{"formula": "Co4S15", "sg": "Pm", "case": "element: Na", "xc": "r²SCAN+rVV10", "average binding energy of interstitial Na [eV atom⁻¹]": 2.15, "mean sodium intercalation potential [V]": 2.15, "volume expansion upon Na insertion [%]": 2.3, "moles of Na atoms taken up per mole of host formula units": 1}
{"formula": "Ag2Mn3Te4", "sg": "I-42m", "xc": "r²SCAN+rVV10", "mass per unit volume [g cm⁻³]": 5.74, "atomization energy per atom [eV atom⁻¹]": 3.34}
{"formula": "manganese tetrafluoride (MnF₄)", "sg": "Cmce", "xc": "r²SCAN+U", "computed min. direct gap [eV]": 1.60}
{"formula": "BaFe₄InO₇", "sg": "Imm2", "xc": "r²SCAN+U", "formation energy [eV atom⁻¹]": -1.8}
{"formula": "La2Ni2Zn15", "sg": "R-3m", "xc": "DFT (r2SCAN)", "average volume per atom [Å³ per atom]": 16}
{"formula": "manganese silicon nitride (MnSiN₂)", "sg": "Pna2₁", "xc": "DFT (r2SCAN)", "maximal altermagnetic spin-splitting energy [eV]": 0.15, "average altermagnetic spin splitting [eV]": 0.024, "stabilization energy of the best altermagnetic state over the best non-altermagnetic state [meV per magnetic atom]": 35.9}
{"formula": "BaPb₂Sb₂", "sg": "P3̄m1", "xc": "optB86b-vdW", "mass per unit volume [g cm⁻³]": 7.00, "formation energy ΔEcp relative to the most competing phases [meV atom⁻¹]": 28, "electronic DOS g(EF) [per eV per atom]": 0.01}
{"formula": "In4Ga2Bi3", "sg": "R-3m", "xc": "DFT (r2SCAN)", "mass per unit volume [g cm⁻³]": 8.37, "atomization energy per atom [eV atom⁻¹]": 2.41, "electronic DOS g(EF) [per eV per atom]": 0.385}
{"formula": "Na3BiCo2W2O12", "sg": "P1", "xc": "r²SCAN+U", "average volume per atom [Å³ per atom]": 12}
{"formula": "LiMgF3", "sg": "Imm2", "xc": "DFT (r2SCAN)", "formation energy [eV atom⁻¹]": -3.5}
{"formula": "OsAsS", "sg": "Fdd2", "xc": "DFT (r2SCAN)", "formation energy [eV atom⁻¹]": -0.4}
{"formula": "KNi₂S₂", "sg": "I4/mmm", "xc": "r²SCAN+rVV10", "remark": "the magnetic order is undecided", "net magnetization [μ_B/atom]": 0.5}
{"formula": "rhombohedral yttrium oxyfluoride", "sg": "R3̄m", "xc": "DFT (r2SCAN)", "mass per unit volume [g cm⁻³]": 5.23, "formation energy ΔEcp relative to the most competing phases [meV atom⁻¹]": -28, "atomization energy per atom [eV atom⁻¹]": 6.82, "observed": "density 5.23 g/cm³ (rhombohedral, powder, X-ray density, X-ray diffraction)"}
{"formula": "rock salt lanthanum antimonide", "sg": "Fm3̄m", "case": "compare: elements", "xc": "DFT (PBEsol)", "GGA-PBEsol atomic volume [Å³ per atom]": 33.58, "formation energy calculated with the PBEsol functional [eV atom⁻¹]": -1.255, "observed": "volume 34.17 Å³/atom (diffraction), formation enthalpy -261.1 kJ/mol, or -1.353 eV/atom (300 K, direct-reaction isoperibol calorimetry)"}
{"formula": "In₄SnTeSe₄", "sg": "R3m", "xc": "r²SCAN+rVV10", "mass per unit volume [g cm⁻³]": 5.49, "formation energy ΔEcp relative to the most competing phases [meV atom⁻¹]": 25, "atomization energy per atom [eV atom⁻¹]": 3.29}
{"formula": "FeSeS", "sg": "P2₁/c", "case": "pair: S Se", "xc": "PET-OMATPES, in a cluster expansion on structures that the potential relaxed and DFT didn't", "order–disorder transition temperature from an MLIP-based cluster expansion [K]": 352, "temperature of complete disorder from a cluster expansion fitted to a machine-learned potential [K]": 364, "fraction of antisite defects at 1000 K (ML potential cluster expansion) [%]": 50, "ordering energy ΔE_ord (CE trained on ML potential energies) [meV atom⁻¹]": 15}
{"formula": "Hg₂SnSe₄", "sg": "Pc", "xc": "r²SCAN+rVV10", "bulk modulus [GPa]": 34}
{"formula": "B₄CN₃", "sg": "P4̄3m", "xc": "DFT (r2SCAN)", "formation energy [eV atom⁻¹]": -0.8}
{"formula": "AlAsO4", "sg": "P21/c", "xc": "DFT (PBE)", "average volume per atom [Å³ per atom]": 9, "observed": "AlAsO4 (P3121): volume 13.66 Å³/atom (diffraction)"}
{"formula": "BeUN₂", "sg": "I4̄2d", "xc": "DFT (PBE)", "formation energy [eV atom⁻¹]": -0.8}
{"formula": "CoMn₂TcO₆", "sg": "P2₁/c", "xc": "r²SCAN+U", "net magnetization [μ_B/atom]": 0.8}
{"formula": "InGaTe₂", "sg": "Cm", "xc": "DFT (r2SCAN)", "average volume per atom [Å³ per atom]": 35}
{"formula": "Ti₅Sb₂S₃", "sg": "R3̄m", "case": "NM calculation", "xc": "DFT (PBE)", "computed band-gap energy [eV]": 0.0}
{"formula": "LiMo₂O₄", "sg": "P4₁22", "xc": "r²SCAN+U", "transport spin polarization for the optimal current direction [%]": 0.0, "maximal altermagnetic spin-splitting energy [eV]": 0.00, "average altermagnetic spin splitting [eV]": 0.000, "stabilization energy of the best altermagnetic state over the best non-altermagnetic state [meV per magnetic atom]": -0.4}
{"formula": "Fr2GeRnF6", "sg": "I4/mmm", "case": "compare: mixture", "xc": "DFT (PBEsol)", "GGA-PBEsol bandgap Eg [eV]": 5.23}
{"formula": "(C₄H₈O₂)(I₂)", "sg": "C2/m", "xc": "r²SCAN+D4", "average volume per atom [Å³ per atom]": 13}
{"formula": "Lu3NiC4", "sg": "Immm", "xc": "DFT (r2SCAN)", "mass per unit volume [g cm⁻³]": 10.58, "formation energy ΔEcp relative to the most competing phases [meV atom⁻¹]": 86, "atomization energy per atom [eV atom⁻¹]": 6.43, "electronic DOS g(EF) [per eV per atom]": 0.23}
{"formula": "Sr₂IrSi₅", "sg": "Amm2", "xc": "DFT (PBE)", "net magnetization [μ_B/atom]": 0.0}
{"formula": "GeSiH₂Cl₆", "sg": "Pmc2₁", "xc": "r²SCAN+rVV10", "mass per unit volume [g cm⁻³]": 2.20, "formation energy ΔEcp relative to the most competing phases [meV atom⁻¹]": 35, "atomization energy per atom [eV atom⁻¹]": 3.15}
{"formula": "TlBa₂O₃Br(001)", "sg": "P4/nmm", "case": "against: water", "xc": "band alignment in DD-RSH-CAM (as a correction to r²SCAN)", "conduction-band margin for HER at pH 7 from DD-RSH-CAM [eV]": -0.81, "DD-RSH-CAM band-edge overpotential available for oxygen evolution at pH 7 [eV]": 1.48, "lesser of the H₂ and O₂ evolution margins in neutral water calculated with DD-RSH-CAM [eV]": -0.81}
{"formula": "mercuric oxide (HgO)", "sg": "P4₁22", "xc": "hybrid DFT (HSE06)", "computed min. direct gap [eV]": 3.11}
{"formula": "Tl₂AgSbTe₄", "sg": "I4̄2m", "xc": "r²SCAN+rVV10", "formation energy [eV atom⁻¹]": -0.2}